A 2D slab of germanium carbide (GeC) (+1.6% uniaxial strain along a shortest lattice vector, other dimensions held) was studied in MS2, where its computed min. direct gap equals 2.241 eV.

Within PBE+D3, AlB$_{5}$As$_{6}$ [Amm2, orthorhombic] is found to have a formation energy per atom of 0.48 eV per atom.

Within PBEsol, δ-molybdenum mononitride [P6$_{3}$mc, hexagonal] (-2% biaxial strain in the (0001) plane) is found to have an a-axis length of 5.568 Å, a c of 5.699 Å, a density ρ of 9.548 g/cc, an avg. NN distance r$_{NN}$ of 2.126 Å, a d$_{min}$(N–first shell) of 2.111 Å and a first-shell N bond distance (max.) of 2.186 Å. Measurements on unstrained MoN (hexagonal) find a density of 9.2 g/cm³ (298 K). Measurements on unstrained MoN (hexagonal, N superlattice, P63mc) find a = 5.725, c = 5.608 Å.

In6WO12 [R-3] (+3% biaxial strain in the (0001) plane) was studied in PBEsol, where its lattice strain Δd/d$_{0}$ of the (0001) planes equals -2.447 %.

SnSi$_{5}$ [C2/m, monoclinic] was studied in PET-OMat-S (machine-learned potential), where its arithmetic mean of the Voigt and Reuss shear moduli equals 48.67 GPa, its Young's modulus E in the Hill approximation equals 120.1 GPa, its Hill-averaged Poisson ratio equals 0.234, its empirically estimated Vickers hardness equals 7.349 GPa, its polycrystalline longitudinal sound velocity equals 6.647 km s⁻¹ and its speed of sound (shear waves, polycrystal) equals 3.917 km s⁻¹.

α-trisilicon tetranitride [P31c, trigonal] (+0.75% biaxial strain in the (0001) plane) was studied in PBE, where its cell volume per atom equals 10.8 A^3/atom. As measured, unstrained Si3N4 (P31c) has a volume of 10.49 Å³/atom (diffraction).

Li$_{2}$GeWSe$_{6}$ [R3, rhombohedral] was studied in PET-OMat-S (machine-learned potential), where its cell volume per atom equals 23.3 A^3/atom.

TaSnSe$_{4}$ [P2/m, monoclinic] (+1.5% uniaxial strain along [001]) was studied in LDA, where its cell volume per atom equals 24.0 A^3/atom.

Si$_{5}$Ge$_{3}$ [P$\bar{4}$3m, cubic] (+2.4% biaxial strain in the (111) plane) was studied in PBE, where its cell volume per atom equals 22.4 A^3/atom.

GaAlN$_{2}$ [Pmc2$_{1}$, orthorhombic] (-3% uniaxial strain along [010]) was studied in r2SCAN, where its cell volume per atom equals 10.7 A^3/atom.

SiGe [P$\bar{3}$m1, trigonal] (-4.5% uniaxial strain along [0001]) was studied in PBEsol, where its cell volume per atom equals 20.8 A^3/atom.

Within rev-vdW-DF2, SnSc$_{2}$Te$_{4}$ [R$\bar{3}$m, rhombohedral] is found to have a hole effective mass (harmonic mean over directions) of 0.494 m0.

Within PBEsol, HfZrGe$_{2}$O$_{8}$ [I$\bar{4}$, tetragonal] (+2.25% biaxial strain in the (100) plane, other dimensions held) is found to have an avg. NN distance r$_{NN}$ of 1.855 Å, a d$_{min}$(O–first shell) of 1.796 Å and a first-shell O bond distance (max.) of 1.800 Å.

Within PET-OMat-S (machine-learned potential), YInGaAs3 [C2/m] is found to have a formation energy per atom of -0.39 eV per atom.

Within r2SCANh, PbGe$_{4}$Se$_{3}$Te$_{2}$ [R3m, rhombohedral] (remark: doubtful) is found to have a computed min. direct gap of 0.734 eV.

Within HSEsol, tetragonal PbTiO3 [P4mm] is found to have a computed min. direct gap of 3.465 eV.

Within PBEsol, CoAl [R-3m] (-2% biaxial strain in the (0001) plane) is found to have a lattice strain Δd/d$_{0}$ of the (0001) planes of 1.064 %.

ThRh$_{2}$ [P6$_{3}$/mmc, hexagonal] (at 6 GPa) was studied in PET-OMat-S (machine-learned potential), where its cell volume per atom equals 18.5 A^3/atom. Experiment gives ThRh2 (P63/mmc) at ambient pressure a volume of 18.09 Å³/atom (diffraction).

Within PBEsol, ScAl$_{2}$N$_{3}$ [Immm, orthorhombic] (on the lattice of GaAl2N3) (remark: without LO-TO splitting) is found to have a highest optical phonon frequency at Γ of 732 cm-1.

HfWO4 [Pc] was studied in PBE, where its d$_{min}$(W–first shell) equals 1.996 Å and its first-shell W bond distance (max.) equals 2.187 Å.

Within GW (G0W0@PBE), stannous sulfide (SnS) [Pnma, orthorhombic] (+3% biaxial strain in the (100) plane) is found to have a computed min. direct gap of 1.219 eV. Experiment gives unstrained SnS (orthorhombic, Pnma) a smallest direct gap of 1.3 eV (approximate).

Within PBE, a sheet of MoTe4Br is found to have a computed band-gap energy of 0.98 eV.

cubic SrF2 [Fm-3m] (-0.5% biaxial strain in the (110) plane) was studied in PBEsol, where its minimum optical phonon frequency ω$_{min}$ at the Γ point (imaginary modes negative) equals 212.7 cm-1 and its average electronic part of the relative permittivity equals 2.291. In experiments on unstrained SrF2 (fluorite, Fm-3m), the electronic permittivity is 2.07 (80 K).

Within PBEsol, cadmoselite (cadmium(II) selenide) is found to have an incompressibility of 53 GPa. Measurements on it find a bulk modulus of 53 GPa (wurtzite).

YSc$_{2}$InN$_{4}$ [P4mm, tetragonal] was studied in MACE-MPA-0 (machine-learned potential), where its incompressibility equals 169 GPa.

Within r2SCAN, Ti$_{2}$TaVSe$_{8}$ [Cmm2, orthorhombic] is found to have a density of states within about 0.4 eV of the Fermi energy of 0.414 states/eV per atom, an electron spin polarization in an energy window around E$_{F}$ of 57.43 % and a maximum atom-resolved spin moment of 1.714 μ_B.

Within PBE, Fe3Si [Pm-3m] (on the lattice of Fe3Ge) (remark: without LO-TO splitting) is found to have a highest optical phonon frequency at Γ of 298 cm-1.

Within revTPSS, zircon (ZrSiO$_{4}$) is found to have a computed min. direct gap of 4.940 eV.

Within rev-vdW-DF2, GeSb2S4 [R3m] (-1.5% biaxial strain in the (0001) plane) is found to have a strain energy E$_{s}$ of 3.553 meV atom⁻¹ and a direction-averaged in-plane stress σ$_{ip}$ (positive for tension) of -1.574 GPa.

Within r2SCAN, Y4Sc2InGaN8 [Pm] is found to have a computed min. direct gap of 1.230 eV.

Within optB86b-vdW, Cd$_{3}$F$_{2}$Br$_{2}$Cl$_{2}$ [Fmmm, orthorhombic] (+2% uniaxial strain along [010], other dimensions held) is found to have a computed band-gap energy of 2.14 eV.

Sr2RuSnO6 [I4/m] (-1.2% uniaxial strain along [100]) was studied in MACE-MPA-0 (machine-learned potential) (remark: not the ground state), where its cell volume per atom equals 13.2 A^3/atom.